Simulation summary

Ga2InN2As [P3m1], neutral vacancy on the gallium sublattice (next to 1 N), 24-atom host supercell, chemical potentials taken from the elemental phases by SCAN (remark: doubtful: it includes the strain energy of another functional's geometry) -> formation energy 1.60 eV
r-BN [R3m], neutral helium in an interstitial position, 50-atom supercell by rVV10 -> calculated widest gap near the Fermi level 4.087 eV, calculated gap between filled and empty levels 4.087 eV; vs experiment: undoped BN (3-layer polytype, R3m): optical gap 5.95 eV (8 K, micro-photoluminescence)
Ti3Te2 [I4/mmm] by vdW-DF-cx -> calculated band gap 0.00 eV
RbNaIrF6 [P312], neutral Li interstitial, 27-atom cell by PBE0 -> calculated widest gap near the Fermi level 3.337 eV, calculated gap between filled and empty levels 0.650 eV, net spin moment of the cell 2 μB, largest spin moment on one atom 0.424 μB
vysotskite (PdS) [P42/m], Ni substituting for Pd (site 3 of 3), 1 in 16 by DFT-HSE06 -> substitution energy 0.08 eV
Cd4At7Cl [P1] by DFT-HSE06 -> calculated band gap 2.63 eV
Cd5HgSe4Te2 [Cm], As substituting for Te (next to 3 Cd and 1 Hg), 1 in 6 by DFT-HSE06 -> calculated widest gap near the Fermi level 0.682 eV, calculated gap between filled and empty levels 0.000 eV
Ag5Pt [P-6m2], substitutional copper impurity at the silver site (site 2 of 3), 1-in-20 replacement by MS0 (remark: doubtful) -> density of states within about 0.4 eV of the Fermi level 0.352 states/eV per atom
NiMoNb2 [P4/mmm] by DFT-HSE06 -> density of states within about 0.2 eV of the Fermi level 0.686 states/eV per atom, mean Fermi velocity 3.922 10⁵ m/s
TaV2W2Si10 [I4/mmm], Ge substituting for Si (next to 5 Si, 4 V and 1 W), 10% Ge by DFT-PBEsol -> density of states within about 0.4 eV of the Fermi level 0.284 states/eV per atom
Ni3Fe [P63/mmc] by SCAN+rVV10 -> magnetic moment 1.32 μB per atom; vs experiment: Ni3Fe (Cu3Au type, Pm-3m): saturation moment per atom 1.2 μB (ordered, approximate)
BaPdGe [P213], (110) surface, 14.3 Å film by DFT-HSE06 -> work function 2.33 eV
Mn2MgO8 [P-3m1], sheet, 3 monolayers by LDA+U -> ionization energy 8.55 eV
Al2InNiIr2Ti3 [Amm2], neutral vacancy on the aluminum sublattice, 27-atom supercell by HISS -> density of states within about 0.4 eV of the Fermi level 0.287 states/eV per atom
CdPbSe2 [P63mc] by PET-OMat-S (machine-learned potential) -> elastic constant C44 3.37 GPa, Poisson's ratio (Hill average) 0.396, longitudinal speed of sound in a polycrystal 2.497 km/s, transverse speed of sound in a polycrystal 1.036 km/s, elastic Debye temperature 110.4 K
YKSiS4 [P21] by DFT-HSE06 -> volume 25.1 Å³ per atom